DFT results

LDA run on Y2Co2Ga (C2/c, #15) finished: density of states within about 0.4 eV of the Fermi level = 0.899 states/eV per atom, largest spin moment on one atom = 0.002 μB
PBEsol run on Sc2Ir3Rh3B4 (P2/m, #10), Fe incorporated on the Rh sublattice (FeRh) (site 1 of 3), substituted fraction x = 1/6 finished: density of states within about 0.4 eV of the Fermi level = 0.402 states/eV per atom, spin polarisation near the Fermi level = 5.51 %, net spin moment of the cell = 0.387 μB, largest spin moment on one atom = 0.237 μB
r2SCAN run on PtCo3 (Fmmm) finished: density of states within about 0.4 eV of the Fermi level = 0.856 states/eV per atom, spin polarisation near the Fermi level = -71.59 %, shear modulus (Hill average) = 79.38 GPa, Young's modulus (Hill average) = 210.9 GPa, largest spin moment on one atom = 2.083 μB, Poisson's ratio (Hill average) = 0.329
optB86b-vdW run on Al4NAs3 (C2, #5) finished: density of states within about 0.4 eV of the Fermi level = 0.145 states/eV per atom
HSE06 run on Sc4SeS3 (Pm-3m, #221), neutral vacant S site (VS), supercell of 32 atoms finished: density of states within about 0.4 eV of the Fermi level = 0.434 states/eV per atom
LDA run on Sn6Ge5Si (P3m1, #156), Sb incorporated on the Sn sublattice (SbSn) (site 4 of 6), substituted fraction x = 1/24 finished: density of states within about 0.4 eV of the Fermi level = 0.209 states/eV per atom
PBEsol run on MoCoP (Pnma, #62), neutral vacant P site (VP), supercell of 24 atoms finished: density of states within about 0.4 eV of the Fermi level = 0.720 states/eV per atom
r2SCAN run on Pd14ZnAl (P4/mmm, #123), Pt incorporated on the Pd sublattice (PtPd) (site 1 of 5), substituted fraction x = 1/28 finished: density of states within about 0.4 eV of the Fermi level = 1.072 states/eV per atom
PBEsol run on VCo7 (P-6m2, #187), Pt incorporated on the Co sublattice (Pt_{Co}) (site 2 of 3), substituted fraction x = 1/21 (remark: doubtful) finished: density of states within about 0.4 eV of the Fermi level = 1.060 states/eV per atom, spin polarisation near the Fermi level = -26.89 %, net spin moment of the cell = 21.95 μB, largest spin moment on one atom = 1.556 μB
GAM run on CuAu-type NiPt finished: density of states within about 0.4 eV of the Fermi level = 1.339 states/eV per atom, spin polarisation near the Fermi level = -62.42 %, largest spin moment on one atom = 0.836 μB; vs lab value: Ni0.5Pt0.5 (alloy, Fm-3m): ordered moment = 0.28 μB (for Ni, magnetic diffuse neutron scattering)
optB86b-vdW run on RuPtNi2Al4 (P4/mmm, #123), Au incorporated on the Ni sublattice (AuNi) (site 1 of 2), substituted fraction x = 1/8 finished: density of states within about 0.4 eV of the Fermi level = 0.390 states/eV per atom
r2SCAN+SOC run on Sc2Ni12P7 (P-6, #174), Hf incorporated on the Sc sublattice (HfSc) (15-fold site), substituted fraction x = 1/4 finished: density of states within about 0.4 eV of the Fermi level = 0.494 states/eV per atom
optPBE-vdW run on BaNbNiAs2 (I-4m2, #119), Sb incorporated on the As sublattice (SbAs), substituted fraction x = 1/10 finished: density of states within about 0.4 eV of the Fermi level = 0.720 states/eV per atom
TASK run on CoPt3 (Pm-3m, #221), Bi incorporated on the Pt sublattice (BiPt), substituted fraction x = 1/24 finished: density of states within about 0.4 eV of the Fermi level = 0.930 states/eV per atom, spin polarisation near the Fermi level = -46.59 %, net spin moment of the cell = 26.03 μB, largest spin moment on one atom = 2.315 μB
HSE06 run on U2PN2 (P-3m1, #164), As incorporated on the P sublattice (AsP), substituted fraction x = 1/6 (remark: doubtful: the cells may be in different spin or electronic states, so their differences needn't come from the stated change) finished: density of states within about 0.4 eV of the Fermi level = 0.180 states/eV per atom
HSE06 run on La2Ir3RhGe4 (P-4m2, #115), neutral Ir antisite on the Ge site (IrGe) (site 3 of 3), supercell of 30 atoms finished: density of states within about 0.4 eV of the Fermi level = 0.384 states/eV per atom
PBEsol run on Ti2VMo2 (R-3m), Hf substituting for Ti, 1 in 14 finished: density of states within about 0.4 eV of the Fermi level = 1.214 states/eV per atom
v2-sregTM run on ScTiO (P4/nmm, #129), neutral interstitial O (O_{i}), supercell of 24 atoms finished: density of states within about 0.4 eV of the Fermi level = 0.665 states/eV per atom
HSE06 run on TiTa2NbC4 (P4mm, #99) finished: density of states within about 0.4 eV of the Fermi level = 0.264 states/eV per atom
AM05 run on BaPdLiZn (R3m, #160) finished: density of states within about 0.4 eV of the Fermi level = 0.542 states/eV per atom
r2SCAN run on YZrHCl (R3m), Bi substituting for Y, 1 in 7 finished: density of states within about 0.4 eV of the Fermi level = 0.520 states/eV per atom
r2SCAN run on A15 Mo3Si (Pm-3n) finished: density of states within about 0.4 eV of the Fermi level = 0.437 states/eV per atom
HSE06 run on Sr4GaSi3 (Pmm2, #25), As incorporated on the Si sublattice (AsSi) (site 1 of 3), substituted fraction x = 1/12 finished: density of states within about 0.4 eV of the Fermi level = 0.293 states/eV per atom
optB88-vdW run on MgRhSi2 (Cmcm), neutral Rh-on-Si antisite, 32-atom cell finished: density of states within about 0.4 eV of the Fermi level = 0.327 states/eV per atom